compound; symmetry; expt.; method; result
LiPSe₂; Pc, no. 7; -; DFT-r2SCAN; "electron effective mass for density of states calculations 0.56 m_e; minimum directional electron effective mass 0.39 m_e; m*e along the heaviest axis 1.23 m_e; splitting between the lowest and next conduction bands at the conduction band minimum 0.13 eV; hole DOS mass 1.69 m_e; mh* along the lightest direction 0.40 m_e"
LaFeAsO; P4/nmm; -; DFT-r2SCAN; "electron effective mass for density of states calculations 1.12 m_e; minimum directional electron effective mass 0.64 m_e; m*e along the heaviest axis 3.44 m_e; splitting between the lowest and next conduction bands at the conduction band minimum 0.51 eV; hole DOS mass 1.82 m_e; mh* along the lightest direction 0.54 m_e"
BiNaS₂; P4/nmm, no. 129; -; r2SCAN+rVV10; "electron effective mass for density of states calculations 0.77 m_e; minimum directional electron effective mass 0.13 m_e; m*e along the heaviest axis 2.07 m_e; splitting between the lowest and next conduction bands at the conduction band minimum 0.18 eV; hole DOS mass 1.24 m_e; mh* along the lightest direction 0.26 m_e"
Pb₂Na₂O₃; I2₁3, no. 199; -; DFT-r2SCAN; "electron effective mass for density of states calculations 1.43 m_e; minimum directional electron effective mass 0.39 m_e; m*e along the heaviest axis 0.39 m_e; splitting between the lowest and next conduction bands at the conduction band minimum 1.00 eV; hole DOS mass 0.22 m_e; mh* along the lightest direction 0.23 m_e"
Pb₂P₂Se₆; R-3, no. 148; -; r2SCAN+rVV10; "electron effective mass for density of states calculations 0.42 m_e; minimum directional electron effective mass 0.27 m_e; m*e along the heaviest axis 1.22 m_e; splitting between the lowest and next conduction bands at the conduction band minimum 0.91 eV; hole DOS mass 2.74 m_e; mh* along the lightest direction 0.74 m_e"
chalcopyrite GaAgSe₂; I-42d, no. 122; -; r2SCAN+D4; "electron effective mass for density of states calculations 0.11 m_e; minimum energy separation to the next conduction band for states near the CBM 1.80 eV; minimum directional electron effective mass 0.10 m_e; m*e along the heaviest axis 0.12 m_e; splitting between the lowest and next conduction bands at the conduction band minimum 1.88 eV; hole DOS mass 0.67 m_e"
Bi₂Mn₂Mg; P-3m1, no. 164; -; DFT-r2SCAN; "electron effective mass for density of states calculations 1.37 m_e; minimum directional electron effective mass 0.34 m_e; m*e along the heaviest axis 0.47 m_e; splitting between the lowest and next conduction bands at the conduction band minimum 0.70 eV; hole DOS mass 0.88 m_e; mh* along the lightest direction 0.36 m_e"
SrMg5SbAs3; P3m1; -; r2SCAN+rVV10; "electron effective mass for density of states calculations 1.88 m_e; minimum directional electron effective mass 0.30 m_e; m*e along the heaviest axis 4.76 m_e; splitting between the lowest and next conduction bands at the conduction band minimum 0.36 eV; hole DOS mass 1.97 m_e; mh* along the lightest direction 0.64 m_e"
YGaS3; R3m; -; r2SCAN+rVV10; "electron effective mass for density of states calculations 0.24 m_e; minimum directional electron effective mass 0.20 m_e; m*e along the heaviest axis 0.44 m_e; splitting between the lowest and next conduction bands at the conduction band minimum 2.99 eV; hole DOS mass 2.52 m_e; mh* along the lightest direction 0.87 m_e"
FeThAsN; P4/nmm, no. 129; -; DFT-r2SCAN; "electron effective mass for density of states calculations 0.90 m_e; minimum directional electron effective mass 0.54 m_e; m*e along the heaviest axis 2.09 m_e; splitting between the lowest and next conduction bands at the conduction band minimum 0.85 eV; hole DOS mass 1.49 m_e; mh* along the lightest direction 0.45 m_e"
RhAsTe; P2₁3, no. 198; -; r2SCAN+rVV10; "electron effective mass for density of states calculations 4.56 m_e; minimum directional electron effective mass 1.42 m_e; m*e along the heaviest axis 1.42 m_e; splitting between the lowest and next conduction bands at the conduction band minimum 0.13 eV; hole DOS mass 1.67 m_e; mh* along the lightest direction 0.31 m_e"
Nb₂Bi₂BaO₉; I4/mmm, no. 139; -; DFT-r2SCAN; "electron effective mass for density of states calculations 1.16 m_e; minimum directional electron effective mass 0.31 m_e; splitting between the lowest and next conduction bands at the conduction band minimum 0.05 eV; hole DOS mass 4.65 m_e; mh* along the lightest direction 1.84 m_e; VB1–VB2 splitting at the VBM 0.02 eV"
minium (Pb₃O₄); -; -; DFT-r2SCAN; "electron effective mass for density of states calculations 0.40 m_e; minimum directional electron effective mass 0.40 m_e; m*e along the heaviest axis 0.45 m_e; splitting between the lowest and next conduction bands at the conduction band minimum 1.10 eV; hole DOS mass 3.19 m_e; mh* along the lightest direction 1.48 m_e"
Sn₇HfBa₈O₂₄; I4/mmm, no. 139; -; DFT-r2SCAN; "electron effective mass for density of states calculations 0.26 m_e; minimum directional electron effective mass 0.26 m_e; m*e along the heaviest axis 0.27 m_e; splitting between the lowest and next conduction bands at the conduction band minimum 2.93 eV; hole DOS mass 6.51 m_e; mh* along the lightest direction 1.95 m_e"
Ca₃GeTe₄; R3m, no. 160; -; r2SCAN+rVV10; "electron effective mass for density of states calculations 0.35 m_e; minimum directional electron effective mass 0.22 m_e; m*e along the heaviest axis 0.43 m_e; splitting between the lowest and next conduction bands at the conduction band minimum 0.60 eV; hole DOS mass 0.46 m_e; mh* along the lightest direction 0.27 m_e"
CaBaS₂; R-3m, no. 166; -; DFT-r2SCAN; "electron effective mass for density of states calculations 1.09 m_e; minimum directional electron effective mass 0.45 m_e; m*e along the heaviest axis 0.45 m_e; splitting between the lowest and next conduction bands at the conduction band minimum 3.44 eV; hole DOS mass 0.92 m_e; mh* along the lightest direction 0.78 m_e"
ReLi₂Na₃O₆; C2/m, no. 12; -; DFT-r2SCAN; "electron effective mass for density of states calculations 4.25 m_e; minimum directional electron effective mass 2.08 m_e; m*e along the heaviest axis 2.97 m_e; splitting between the lowest and next conduction bands at the conduction band minimum 0.32 eV; hole DOS mass 11.72 m_e; mh* along the lightest direction 2.78 m_e"
chalcopyrite CdGeAs₂; I-42d, no. 122; electron mass 0.02 m_e, hole mass 0.3 m_e (chalcopyrite, 300 K); r2SCAN+rVV10; "electron effective mass for density of states calculations 0.03 m_e; minimum directional electron effective mass 0.02 m_e; m*e along the heaviest axis 0.04 m_e; splitting between the lowest and next conduction bands at the conduction band minimum 1.26 eV; hole DOS mass 0.24 m_e; mh* along the lightest direction 0.09 m_e"
BiBr₃; P2₁/c, no. 14; -; r2SCAN+D4; "electron effective mass for density of states calculations 0.87 m_e; minimum energy separation to the next conduction band for states near the CBM 0.42 eV; minimum directional electron effective mass 0.44 m_e; m*e along the heaviest axis 2.62 m_e; splitting between the lowest and next conduction bands at the conduction band minimum 0.54 eV; hole DOS mass 5.17 m_e"
In₅TlS₈; Cm, no. 8; -; DFT-r2SCAN; "electron effective mass for density of states calculations 0.84 m_e; minimum directional electron effective mass 0.37 m_e; m*e along the heaviest axis 1.50 m_e; splitting between the lowest and next conduction bands at the conduction band minimum 0.66 eV; hole DOS mass 3.84 m_e; mh* along the lightest direction 0.94 m_e"
ZrZnS₂Cl₂; P-3m1, no. 164; -; r2SCAN+D4; "electron effective mass for density of states calculations 3.44 m_e; minimum energy separation to the next conduction band for states near the CBM 2.23 eV; minimum directional electron effective mass 0.49 m_e; splitting between the lowest and next conduction bands at the conduction band minimum 2.33 eV; hole DOS mass 1.80 m_e; minimum splitting between the top two valence bands near the VBM 0.00 eV"
alpha-GeTe; R3m; -; r2SCAN+D4; "electron effective mass for density of states calculations 0.87 m_e; minimum energy separation to the next conduction band for states near the CBM 0.21 eV; minimum directional electron effective mass 0.11 m_e; m*e along the heaviest axis 0.36 m_e; splitting between the lowest and next conduction bands at the conduction band minimum 0.28 eV; hole DOS mass 1.01 m_e"
CrSBr; I4₁md, no. 109; -; r2SCAN+rVV10; "electron effective mass for density of states calculations 1.43 m_e; minimum directional electron effective mass 0.75 m_e; m*e along the heaviest axis 1.33 m_e; splitting between the lowest and next conduction bands at the conduction band minimum 0.04 eV; hole DOS mass 5.45 m_e; mh* along the lightest direction 1.23 m_e"
AuAgCl₄; I-4, no. 82; -; DFT-r2SCAN; "electron effective mass for density of states calculations 7.22 m_e; minimum directional electron effective mass 1.79 m_e; splitting between the lowest and next conduction bands at the conduction band minimum 4.39 eV; hole DOS mass 6.64 m_e; mh* along the lightest direction 1.55 m_e; mh* along the heaviest direction 2.08 m_e"